| compound | symmetry | case | measured | theory | remark | result |
|---|---|---|---|---|---|---|
| YbPd₂Pt | P4/mmm | biaxial ε∥ = +0.8%, (001) plane | - | HSE06 | - | cell volume per atom 17.4 Å^3/atom |
| TiB₁₂ | Fm3̄m | - | - | PBEsol | - | Poisson's ratio from the Hill-averaged bulk and shear moduli 0.189; vL (polycrystal) 12.54 km/s; polycrystalline transverse sound velocity 7.763 km/s; Debye temperature from elastic constants 1300 K |
| rock-salt YN | Fm-3m | -1.5% biaxial strain in the (111) plane | unstrained YN (Fm-3m): volume = 14.65 Å³/atom (diffraction) | LDA | - | cell volume per atom 13.7 Å^3/atom |
| Mg₄PdZn₂ | R3̄m | - | - | MACE-MPA-0 (machine-learned potential) | - | elastic modulus C44 25.40 GPa; Poisson's ratio from the Hill-averaged bulk and shear moduli 0.275; vL (polycrystal) 4.497 km/s; polycrystalline transverse sound velocity 2.506 km/s; Debye temperature from elastic constants 312.3 K |
| MnFe₅Pd₂ | I4/mmm | - | - | PBEsol | - | net magnetization 2.16 μB per atom |
| Ba₂In₂O₅ (barium indate) | C2/m | - | - | MACE-MPA-0 (machine-learned potential) | - | B0 68 GPa |
| Cd₃SeTe₂ | I4̄m2 | keeping the Hg₃SeTe₂ lattice | - | HSE06 | - | computed VBM–CBM gap 1.40 eV |
| LaBi2O4Cl | P4/mmm | +1% biaxial strain in the (001) plane, other dimensions held | - | CHGNet 0.3.0 (machine-learned potential) | - | elastic strain energy 2.122 meV per atom; direction-averaged in-plane stress σip (positive for tension) 1.786 GPa |
| SrRuCuZn | R3m | - | - | RPA@PBEsol | doubtful: it includes the strain energy of another functional's geometry | E_f 0.08 eV/atom |
| rock-salt uranium arsenide | - | - | - | mTASK | - | net magnetization 1.40 μB per atom |
| Sc₂InTe | P6₃/mmc | - | - | HSE06 | - | cell volume per atom 25.3 Å^3/atom |
| YAg₂Zn | C2/c | - | - | r2SCAN | - | average DOS within approximately ±0.2 eV of the Fermi level 0.437 states/eV per atom |